DFT results

Experiment gives TiH2 (Fm-3m) a formation enthalpy of -144.4 kJ/mol (powder, experimental value quoted from a compilation). Within r2SCAN+D4, fluorite-type titanium(II) hydride is found to have a heat of formation of -0.59 eV per atom. Within r2SCAN, corrected for spin-orbit coupling, monoclinic MoAg2I4O14 in C2/c is found to have a heat of formation of -0.61 eV per atom. delta-dierbium trisulfide was studied in BLYP, where its heat of formation equals -2.15 eV per atom. As measured, SrSiO3 (C2/c) has a formation enthalpy of -371.2 kcal/mol (single crystal, 298 K). Within r2SCANh, α-strontium metasilicate is found to have a heat of formation of -3.29 eV per atom. As measured, Pb3Y5 (P63/mcm) has a formation enthalpy of -518.4 kJ/mol (high-temperature direct synthesis calorimetry). hexagonal Pb3Y5 in P63/mcm was studied in HSE06, corrected for spin-orbit coupling, where its heat of formation equals -0.76 eV per atom. Within r2SCAN, corrected for spin-orbit coupling, niobium tin carbide MAX phase in P63/mmc is found to have a heat of formation of -0.49 eV per atom. tetragonal Ti2Na2Sb2O in I4/mmm was studied in r2SCAN+D3, where its heat of formation equals -1.27 eV per atom. Tl2TeBr6 in P4/mnc was studied in optB88-vdW, where its heat of formation equals -0.64 eV per atom. Experimentally, Ba2TiO4 (P21/c) has a formation enthalpy of -538 kcal/mol (298 K). Ba2TiO4 in P21/c was studied in HSE06, where its heat of formation equals -3.13 eV per atom. Within HSE06+D3, EuIrGe3 in I4mm is found to have a heat of formation of -0.70 eV per atom. In the lab, SrH2 (Pnma) shows a formation enthalpy of -182.4 kJ/mol (298 K). Within optB88-vdW, cotunnite-type strontium dihydride is found to have a heat of formation of -0.68 eV per atom. When BeO (P63mc) is measured, the formation enthalpy is -599 kJ/mol, or -3.1 eV/atom (298 K). wurtzite BeO in P63mc was studied in HSE06+D3, where its heat of formation equals -2.89 eV per atom. Within r2SCAN, monoclinic iron thiophosphate in C2/m is found to have a heat of formation of -0.42 eV per atom. In experiments on GaTiNi2 (Fm-3m), the formation enthalpy is -170 kJ/mol (give or take 0.023, by high-temperature direct reaction calorimetry). Within vdW-DF2, L21 GaTiNi2 is found to have a heat of formation of -0.42 eV per atom. In experiments on TaCl3 (phase not stated), the formation enthalpy is -553.5 kJ/mol, or -1.434 eV/atom (298 K). Within r2SCANh, monoclinic tantalum(III) chloride in C2/m is found to have a heat of formation of -1.46 eV per atom. Experimentally, MgTe (P63mc) has a formation enthalpy of -208 kJ/mol (powder, tabulated experimental enthalpy). wurtzite MgTe in P63mc was studied in r2SCAN, where its heat of formation equals -1.06 eV per atom.